Computed values

[MS1] Mg2Nb2Se7 (C2/m): volume = 29 Å³/atom
[DFT-PBEsol] LiSrSb (P63/mmc): transverse speed of sound in a polycrystal = 2.581 km/s, elastic Debye temperature = 281.5 K
[MACE-MPA-0 (machine-learned potential)] HfFe4Pd (F-43m): volume = 14 Å³/atom
[rVV10] LiYCl4 (C2/m), +1% strain applied along the [010] axis: volume = 25 Å³/atom
[PET-OMat-S (machine-learned potential)] ScAlGa (I4/mmm): bulk modulus = 82 GPa
[rev-vdW-DF2] InSCl (P3m1): volume = 28 Å³/atom
[BEEF-vdW] In2Al2N3As (Pmm2): volume = 16 Å³/atom
[DFT-r2SCAN] Al3PSb2 (P3m1), -1.6% uniaxial strain along [0001]: volume = 26 Å³/atom
[HSEsol] In2PAs (P3m1), -1.2% biaxial strain in the (0001) plane: computed smallest direct gap = 0.739 eV
[vdW-DF2] rhombohedral KNbO3 (R3m): energy of formation = -2.9 eV/atom; vs observed: KNbO3 (orthorhombic perovskite, Amm2): formation enthalpy = -1336 kJ/mol (powder, 298 K, oxide melt solution calorimetry with thermochemical cycle)
[DFT (LDA)] Pt4AgTiCu4 (Pmmm), at 10 gigapascals: computed band gap = 0.0 eV
[DFT-PBEsol] K2Na2Mg3ZnP4 (Fmm2): bulk modulus = 34 GPa
[DFT-PBEsol] beta-silicon nitride: energy of formation = -1.2 eV/atom; vs observed: formation enthalpy = -828 kJ/mol (powder, 298.15 K, fluorine combustion calorimetry)
[optPBE-vdW] Mo2PtCu (Pmm2): density of states within about 0.2 eV of the Fermi level = 0.621 states/eV per atom, mean Fermi velocity = 3.784 10⁵ m/s
[PET-MAD-S 1.6 (machine-learned potential)] BaSnS2 (Pm) (remark: without LO-TO splitting): top optical phonon = 286 cm-1
[GLLB-SC] magnesite (MgCO3) (R-3c), +1.5% biaxial strain in the (0001) plane, other dimensions held: computed band gap = 8.6 eV
[r2SCAN+SOC] Y2ZrInN (P4/mmm): density of states within about 0.2 eV of the Fermi level = 0.589 states/eV per atom
[DFT-HSE06] wurtzite cadmium sulphide (P63mc), +3% strain applied along the [0001] axis: computed band gap = 1.9 eV; vs observed: unstrained CdS (hexagonal, P63mc): band gap = 2.42 eV
[PET-OMat-S (machine-learned potential)] Nb3Se2 (R-3m): lowest optical phonon at the zone centre (negative if imaginary) = -91.19 cm⁻¹
[DFT-PBEsol] NaCuHgSnS4 (I-4) (remark: without LO-TO splitting): top optical phonon = 333 cm-1
[DFT-HSE06] BaNbNO2 (P4mm): volume = 15 Å³/atom
[SevenNet-0+D3(BJ) (machine-learned potential)] CaZnOS (calcium zinc oxysulfide) (P63mc): volume = 17 Å³/atom
[DFT-r2SCAN] In5P2AsSb2 (R3m) (remark: without LO-TO splitting): top optical phonon = 312 cm-1
[DFT (LDA)] Cs2HgI (Cmcm) (remark: without LO-TO splitting): top optical phonon = 87 cm-1